[DFT-r2SCAN] tetragonal Ca₂Pt₄Ga₃Sb in P4̄m2: heat of formation = -0.89 eV/atom
[r2SCAN+rVV10 shifted to the HSE06 gap] monoclinic NaCeP₂Se₆ in P2₁/c: direct absorption onset at α = 1 μm⁻¹ = 2.95 eV, computed offset of the absorption onset above the band gap = 0.04 eV, direct absorption onset at α = 10 μm⁻¹ = 4.40 eV, α_dir(589 nm) = 0.00 per μm, ideal PCE at 0.5 μm absorber thickness (direct transitions only) = 1.7 %
[r2SCAN+U+rVV10 shifted to the HSE06 gap] monoclinic Tl₃VCl₇ in Cm: computed offset of the absorption onset above the band gap = 0.05 eV, direct absorption onset at α = 10 μm⁻¹ = 1.34 eV, α_dir(589 nm) = 9.0 per μm, ideal PCE at 0.5 μm absorber thickness (direct transitions only) = 31.6 %
[r2SCAN+rVV10] orthorhombic Y₁₀SiSb₅ in Pmc2₁: electron occupation of the 5p subshell per antimony atom = 3.8, normalized first moment of the occupied Sb 5p projected density of states about EF = -3.11 eV
[DFT-r2SCAN] monoclinic Cr₅C₂ in C2/c: minimum chromium–carbon bond distance d_min = 2.03 Å
[DFT-r2SCAN] rhombohedral CuZnP in R3m: solar absorptance αs (opaque) = 62 %, visible transmittance T_vis at a film thickness of 10 nm = 39 %, hyperbolic window width = 0.00 eV, average interband ε₂ between 800 and 2500 nm = 2.3
[DFT-r2SCAN] rhombohedral K₃PO₃S in R3c: elastic stiffness constant C11 = 53.0 GPa, elastic stiffness constant C12 = 20.5 GPa, elastic stiffness constant C13 = 22.4 GPa, elastic stiffness constant C33 = 41.8 GPa, elastic stiffness constant C44 = 17.2 GPa, elastic stiffness constant C14 = 1.0 GPa
[DFT-r2SCAN] tetragonal HgMnGa₄S₈ in P4̄: heat of formation = -0.80 eV/atom
[DFT-r2SCAN] cubic Ba₂PdInO₆ in Fm3̄m: highest O NQR frequency = 2.71 MHz
[DFT-r2SCAN] tetragonal Y₂Cu₃Zn₄Al in P4̄m2: ε2 at 3 eV excluding the intraband (Drude) term = 7.5, ε2 at 5 eV excluding the intraband (Drude) term = 6.9
[DFT-r2SCAN] monoclinic Nb₂RuPd₆ in C2/m: average Nb Bader charge = 1.43 e, average Ru Bader charge = -0.38 e, average Pd Bader charge = -0.41 e
[DFT-r2SCAN] monoclinic SmTiO₃Cl in C2/m: me* along b = 2.5 m0, me* along a = 21 m0
[DFT-r2SCAN] rhombohedral Y₂PdAl₆Si₄ in R3̄m: absorption cross section per unit volume of a small sphere in water from 400 to 700 nm = 12 μm²/μm³, absorption cross section per unit volume of a small sphere in water from 700 to 1350 nm = 5.8 μm²/μm³
[DFT-r2SCAN] tetragonal V₅Cr₄Au in P4/mmm: G-modulus = 55.9 GPa, Young's modulus of elasticity = 147 GPa, Poisson coefficient = 0.32, volumetric mass density = 8.16 g/cm3, modulus of hydrostatic compression = 134 GPa, universal anisotropic index = 0.51
[DFT-r2SCAN] monoclinic aluminum rubidium sulfate (RbAl(SO₄)₂) in C2/m: principal EFG component Vzz at the Rb site = -2.83 ×10²¹ V/m², ηQ(Rb) = 0.55, Rb quadrupolar coupling magnitude = 9.12 MHz, highest Rb NQR frequency = 4.79 MHz, principal EFG component Vzz at the Al site = 0.46 ×10²¹ V/m², ηQ(Al) = 0.28
[DFT-r2SCAN] tetragonal Zr₂IrGa₂ in P4/mbm: wavelength at the reflectance minimum = 580 nm, reflectance at the dip minimum = 46 %
[DFT-r2SCAN] Ca3ReH7 in P63/mmc: energy above hull (E_hull) = 0.0 meV atom⁻¹, cohesive energy of the solid = 3.30 eV/atom, volumetric mass density = 3.67 g/cm3, DFT+SOC formation energy = -0.554 eV/atom
[DFT-r2SCAN] cubic MgPt₆Sb in Fm3̄m: elastic stiffness constant C11 = 272 GPa, elastic stiffness constant C12 = 181 GPa, elastic stiffness constant C44 = 75.8 GPa
[r2SCAN+rVV10] C30H22N4O8 in P-1: computed bandgap = 2.46 eV
[DFT-r2SCAN] monoclinic CoFeSe₄ in P2₁/c: electron occupation of the 3d subshell per cobalt atom = 7.8, normalized first moment of the occupied Co 3d projected density of states about EF = -1.92 eV, electron occupation of the 3d subshell per iron atom = 6.9, normalized first moment of the occupied Fe 3d projected density of states about EF = -1.74 eV, electron occupation of the 4p subshell per selenium atom = 4.3, normalized first moment of the occupied Se 4p projected density of states about EF = -4.60 eV
[r2SCAN+rVV10] C6H4AgN3O3 in P21/c: average volume of silver atoms by Bader partitioning = 20.4 Å³, average volume of carbon atoms by Bader partitioning = 9.8 Å³, average volume of oxygen atoms by Bader partitioning = 15.1 Å³, average volume of nitrogen atoms by Bader partitioning = 12.6 Å³, average volume of hydrogen atoms by Bader partitioning = 5.9 Å³
[r2SCAN+U] trigonal MgZnMnF₆ in P3̄1c: total magnetic moment per atom = 0.00 μ_B/atom
[DFT-r2SCAN] hexagonal TiBi in P6₃/mmc (remark: With all its spins parallel, the crystal lies 12 meV per spin above this order in r2SCAN, which is far less than in the model. So its spins don't follow the model, and none of these values can be relied on): average on-site plus induced spin moment μs per Ti = 0.63 Bohr magnetons
[r2SCAN+rVV10] triclinic C₆H₁₄N₄O₆Zn in P1̄: V/N = 8.8 Å³ per atom; vs measured: volume 9.57 Å³/atom (297 K, diffraction)
[r2SCAN+U] monoclinic MgCoF₅ in C2/c: splitting between the top valence band and the next same-spin band = 0.00 eV
[DFT-r2SCAN] CaBe2Ge2-type SrPt₂As₂: electron occupation of the 5d subshell per platinum atom = 9.0, normalized first moment of the occupied Pt 5d projected density of states about EF = -3.61 eV, electron occupation of the 4s subshell per arsenic atom = 1.7, normalized first moment of the occupied As 4s projected density of states about EF = -11.61 eV, electron occupation of the 4p subshell per arsenic atom = 3.7, normalized first moment of the occupied As 4p projected density of states about EF = -4.23 eV
[DFT-r2SCAN] hexagonal Lu₅Ni₁₉B₆ in P6/mmm: average volume of lutetium atoms by Bader partitioning = 13.4 Å³, average volume of nickel atoms by Bader partitioning = 12.3 Å³, average volume of boron atoms by Bader partitioning = 8.0 Å³
[r2SCAN+U] rhombohedral FeScF₆ in R3̄: electron effective mass for density of states calculations = 45 m0, effective conduction band density of states (300 K) = 7.5e+21 cm^-3, energy distance to the next-lowest conduction band with the same spin orientation = 0.00 eV, valence-band hole effective mass = 21 m0, valence-band density-of-states effective mass = 21 m0, hole effective density of states (Nv) at room temperature = 2.4e+21 cm^-3
[r2SCAN+rVV10] triclinic C₁₄H₈N₂O₈ in P1̄: average electron effective mass = 4.80 m0
[DFT-r2SCAN] tetragonal BaCu₂GaSe₄ in I4̄2m: average Ba Bader charge = 1.45 e, average Cu Bader charge = 0.49 e, average Ga Bader charge = 1.07 e, average Se Bader charge = -0.88 e
[DFT-r2SCAN] VFePt3 in C2/c: unscreened plasma frequency = 3.63 eV, Fermi-surface rms average of vF = 3.11 ×10⁵ m/s, ρλ = 13.7 ×10⁻¹⁶ Ω m², lowest Drude plasma frequency = 3.31 eV, maximum plasma energy ħω_p = 4.14 eV, product of resistivity and electron mean free path along the most favourable axis = 11.4 ×10⁻¹⁶ Ω m²
[DFT-r2SCAN] rhombohedral Mg₇In₁₂Ga in R3̄: In 5s partial density of states at the Fermi level per eV per In atom = 0.14, In 5p partial density of states at the Fermi level per eV per In atom = 0.40, Ga 4s partial density of states at the Fermi level per eV per Ga atom = 0.11, Ga 4p partial density of states at the Fermi level per eV per Ga atom = 0.55